Simulation summary

DFT (r2SCAN) predicts that WRh6Sn in P4/mmm has a bulk modulus of 255 GPa.
DFT (r2SCAN) predicts that Al2 Ga1 Ni2 in #164 has a bulk modulus of 147 GPa.
DFT (r2SCAN) predicts that Ga2 La1 Mg3 in #12 has a bulk modulus of 54 GPa.
r2SCAN+rVV10 predicts that BaScPd2 in Pmmn has a bulk modulus of 46 GPa.
r2SCAN+rVV10 predicts that Bi1 Mg3 Pd4 in #166 has a bulk modulus of 107 GPa.
DFT (r2SCAN) gives Ge3 Li4 O10 Si1 in #1 a bulk modulus of 61 GPa.
DFT (r2SCAN) predicts that Ca5VO6 in C2/m has a bulk modulus of 125 GPa.
r2SCAN+D4 gives HgGa2Se2 in R-3m a bulk modulus of 24 GPa.
DFT (r2SCAN) gives Sm2Fe4Co13 in R3m a bulk modulus of 146 GPa.
DFT (r2SCAN) gives Co1 Ru3 Sc4 in #139 a bulk modulus of 131 GPa.
DFT (r2SCAN) gives Rh5 Ta1 Ti6 in #71 a bulk modulus of 197 GPa.
DFT (r2SCAN) predicts that Ga8 O14 Si1 in #26 has a bulk modulus of 95 GPa.
r2SCAN+rVV10 predicts that Ca2Al3O6F in P-1 has a bulk modulus of 95 GPa.
DFT (r2SCAN) gives Al10 Mg1 O16 in #8 a bulk modulus of 207 GPa.
DFT (r2SCAN) gives B2 Fe6 Si1 in #189 a bulk modulus of 215 GPa.
DFT (r2SCAN) predicts that In2 N1 Ti2 in #166 has a bulk modulus of 116 GPa.
DFT (r2SCAN) predicts that As1 Ge2 Mg2 P3 in #5 has a bulk modulus of 68 GPa.
r2SCAN+rVV10 gives Al4 S1 Se3 in #186 a bulk modulus of 32 GPa.
DFT (r2SCAN) gives alpha-manganese arsenide in #194 a bulk modulus of 70 GPa. When MnAs (P63/mmc) is measured, the bulk modulus is 28.8 GPa (single crystal, Reuss value from compliances measured by Dörfler and Bärner).
DFT (r2SCAN) predicts that N3 O2 Zr8 in #12 has a bulk modulus of 187 GPa.
DFT (r2SCAN) predicts that C5 Nb1 Zr4 in #166 has a bulk modulus of 246 GPa.
r2SCAN+D4 gives As1 Sb3 Te6 in #160 a bulk modulus of 29 GPa.
DFT (r2SCAN) gives LiPd3In4 in R-3m a bulk modulus of 102 GPa.
r2SCAN+rVV10 predicts that tetragonal BaZn2As2 has a bulk modulus of 58 GPa.
r2SCAN+rVV10 gives Mn2 O8 V3 in #186 a bulk modulus of 153 GPa.
DFT-PBEsol gives Au3 Pd4 in #166 a bulk modulus of 190 GPa.
r2SCAN+rVV10 gives YGaTe2 in R-3m a bulk modulus of 35 GPa.
r2SCAN+rVV10 gives Na2MgZr(PO4)2(SO4) in Cc a bulk modulus of 79 GPa.
DFT (r2SCAN) gives SiPN3 in Cc a bulk modulus of 148 GPa.
r2SCAN+rVV10 predicts that SrCuScTe3 in Cmcm has a bulk modulus of 47 GPa.
r2SCAN+rVV10 predicts that Ca2 P2 Se6 in #148 has a bulk modulus of 24 GPa.
r2SCAN+U+rVV10 gives Cu1 Na1 O1 in #139 a bulk modulus of 55 GPa.